Calculated properties

Compound; Symmetry; System; Functional; Remark; Volume [Å³ per atom]; experimental value
PdNiSn; P4/nmm, #129; -; r2SCAN+rVV10; -; 15.7; -
Hg₄Se₃Te; R3m, #160; (112̄0)-plane biaxial strain: -1.2%; DFT (r2SCAN); -; 30.6; -
antiperovskite Cr₃PtN; -; -; hybrid DFT (HSE06); "not the ground state; doubtful"; 10.9; -
MgHg3S2Te2; Pm; +0.8% biaxial strain in the (001) plane; DFT (PBEsol); -; 29.3; -
Hf₂SnSSe₅; P3m1, #156; +0.8% [112̄0] uniaxial strain; rVV10; -; 25.9; -
HfTiZn₄; Pmmm, #47; -; DFT (PBEsol); -; 15.4; -
Ga2S2Te; Cc; -; DFT (r2SCAN); -; 26.1; -
Nb3Pd2; I4/mmm; -1.5% biaxial strain in the (001) plane; DFT (PBEsol); -; 15.8; -
Ba₂HfTaO₆; Fm3̄m, #225; -; SevenNet-0 (machine-learned potential); -; 14.5; -
A15 Nb3Ge; Pm-3n; -1.5% uniaxial strain along [001]; WC; -; 16.6; unstrained Nb3Ge (Pm-3n): volume = 17.25 Å³/atom (diffraction)
Mo₄InC₂As; P6̄m2, #187; -; r2SCAN-L; -; 14.3; -
IrIn2; I4/mcm; -; SevenNet-0 (machine-learned potential); -; 21.0; -
TaFe2Rh; I4/mmm; -; DFT (r2SCAN); -; 13.9; -
LaPt₄Zn; Cmmm, #65; -; MACE-MPA-0 (machine-learned potential); -; 18.7; -
MnPd₅; P6̄2m, #189; -; hybrid DFT (HSE06); not the ground state; 15.1; -
Zn₂Si; Fm3̄m, #225; -; r2SCAN+D4; -; 16.4; -
AgLaSn; I4/mmm, #139; -; DFT (r2SCAN); -; 27.2; -
K₂Ca₂BiAs; P4mm, #99; -; DFT (PBEsol); -; 36.0; -
NH₄At; Imm2, #44; -; PET-MAD-S 1.6 (machine-learned potential); -; 17.9; -
CsLiI₂; P4/nmm, #129; -3% [001] uniaxial strain; DFT (PBEsol); -; 38.8; -
Ca₃GeO; Imma, #74; -; SevenNet-0 (machine-learned potential); -; 21.4; Ca3GeO (Pm-3m): volume = 21.14 Å³/atom (diffraction)
GaIn4As5; Imm2; -; hybrid DFT (HSE06); -; 27.3; -
TiIr₂; Cmmm, #65; -; DFT-LDA; -; 14.1; -
Ag₂ScGaSe₄; I4̄, #82; -; PET-MAD-S 1.6 (machine-learned potential); -; 26.3; -
Ca2AuIn; P4/mmm; -; DFT-LDA; -; 23.9; -
CdGeP₂ chalcopyrite; -; (001)-plane biaxial strain: -1%; DFT (r2SCAN); -; 22.3; unstrained CdGeP2 (I-42d): volume = 22.15 Å³/atom (diffraction)
Pb2CdO2Cl2; C2/m; -; rVV10; -; 22.1; -
RhIr₂Al₄; R3̄m, #166; -; SevenNet-l3i5 (machine-learned potential); -; 15.1; -
hexagonal diamond Si; P63/mmc; -; CAM-B3LYP; -; 20.1; Si (Fd-3m): volume = 20.02 Å³/atom (298 K, diffraction)
Y₂Au₂Sn; Immm, #71; -; DFT (PBEsol); -; 23.0; -
TiZr₃O₈; I4̄2m, #121; -; DFT (r2SCAN); -; 11.1; -
Ta₃W₂Mo; Cmm2, #35; -; MACE-MPA-0 (machine-learned potential); -; 17.0; -